We ran MS2 on ordered Cs0.75Na0.25S (Immm, orthorhombic) and found that its hole mass (harmonic mean over directions) is 1.390 m_e.
We ran TASK on CaGeSeO6 (P312, trigonal) (remark: doubtful) and found that its hole mass (harmonic mean over directions) is 5.727 m_e.
We ran rev-vdW-DF2 on alpha-nitrogen (N) (uniaxial ε_[110] = -3.6%, ε⊥ = 0) (remark: doubtful) and found that its hole mass (harmonic mean over directions) is 6.760 m_e.
When C16H28CuN2O2 (C2/c, monoclinic) ((100) plane strained biaxially by -2.25%, remaining dimensions unchanged) is calculated with r2SCAN+D4 (remark: doubtful), the hole mass (harmonic mean over directions) is 5.689 m_e.
When C5FeO5 (C2/c, monoclinic) ((001) plane strained biaxially by +2%, remaining dimensions unchanged) is calculated with rVV10 (remark: doubtful), the hole mass (harmonic mean over directions) is 6.700 m_e.
When CaC4O4 (I41/amd) (+0.8% uniaxial strain along [100]) is calculated with TM (remark: doubtful), the hole mass (harmonic mean over directions) is 3.159 m_e.
When GePbMg2O4 (Pmm2, orthorhombic) is calculated with rev-vdW-DF2 (remark: doubtful: the gap is so narrow that the bands may be inverted), the hole mass (harmonic mean over directions) is 0.994 m_e.
We ran r²SCAN on Ga2AlP3 (Cm) (+1% biaxial strain in the (010) plane) and found that its hole mass (harmonic mean over directions) is 0.329 m_e, its energy relative to the unstrained cell is 2.339 meV/atom and its mean in-plane stress, positive in tension is 1.914 GPa.
We ran GGA-PBEsol on Pb3ZrTi2O9 (lead zirconium titanium oxide) (Pm, monoclinic) (uniaxial ε_[001] = +2.4%, ε⊥ = 0) (remark: doubtful) and found that its hole mass (harmonic mean over directions) is 0.539 m_e.
When chalcopyrite CuGaS2 (I-42d) (+1.5% uniaxial strain along [100]) is calculated with r²SCAN, the hole mass (harmonic mean over directions) is 0.465 m_e, the energy relative to the unstrained cell is 0.796 meV/atom and the uniaxial stress, positive in tension is 1.018 GPa. Measurements on unstrained CuGaS2 (I-42d) find a hole mass of 0.69 m_e (single crystal, Hall-effect analysis).
We ran r2SCAN+D3(BJ) on C18H12 (C2/c, monoclinic) and found that its hole mass (harmonic mean over directions) is 1.888 m_e.
When Mg3Pb2S4Se (R3m, rhombohedral) is calculated with EV93 (remark: doubtful), the hole mass (harmonic mean over directions) is 2.856 m_e.
We ran r²SCAN on In2AlPAs2 (Pm) and found that its hole mass (harmonic mean over directions) is 0.160 m_e and its median energy of the optical transitions is 4.349 eV.
We ran vdW-DF-C09 on MgZn7O8 (Cm) (-1.6% biaxial strain in the (100) plane) and found that its hole mass (harmonic mean over directions) is 0.669 m_e.
When rock-salt aluminum nitride (uniaxial ε_[001] = +1.5%, ε⊥ = 0) is calculated with rVV10, the hole mass (harmonic mean over directions) is 0.625 m_e, the energy relative to the unstrained cell is 2.184 meV/atom and the uniaxial stress, positive in tension is 5.382 GPa.
When layered lithium niobite (uniaxial [11-20] strain of -1.2%) is calculated with GGA-PBEsol, the hole mass (harmonic mean over directions) is 0.653 m_e, the energy relative to the unstrained cell is 1.904 meV/atom and the uniaxial stress, positive in tension is -5.075 GPa.
When C3H6N6O5 (P21/c) is calculated with rVV10 (remark: doubtful), the hole mass (harmonic mean over directions) is 7.826 m_e.
We ran SCAN+rVV10 on C7H7FN2S (P-1, triclinic) (under 2 GPa pressure) and found that its hole mass (harmonic mean over directions) is 3.080 m_e.
We ran GGA-PBEsol on ordered MgSe0.5S0.5 (P-4m2, tetragonal) (uniaxial [100] strain of -2%) (remark: doubtful) and found that its hole mass (harmonic mean over directions) is 0.578 m_e.
We ran r²SCAN on Pb3MgS4 (Pmn21) and found that its hole mass (harmonic mean over directions) is 0.199 m_e.
We ran GGA-PBEsol on Pb3ZnS4 (lead zinc sulfide) (Pmn2_1, orthorhombic) and found that its hole mass (harmonic mean over directions) is 0.486 m_e.
We ran r2SCAN+rVV10 on Ru2As2TeSe (P-1, triclinic) (remark: doubtful) and found that its hole mass (harmonic mean over directions) is 0.518 m_e.
We ran GGA-PBEsol on CuAgAl2Te4 (copper silver aluminum telluride) (Aem2, orthorhombic) (remark: doubtful: the gap is so narrow that the bands may be inverted) and found that its hole mass (harmonic mean over directions) is 0.447 m_e.
When CuCs2BrCl6 (I4/mmm, tetragonal) is calculated with r²SCAN (remark: doubtful: two programs disagree under PBEsol), the hole mass (harmonic mean over directions) is 0.684 m_e.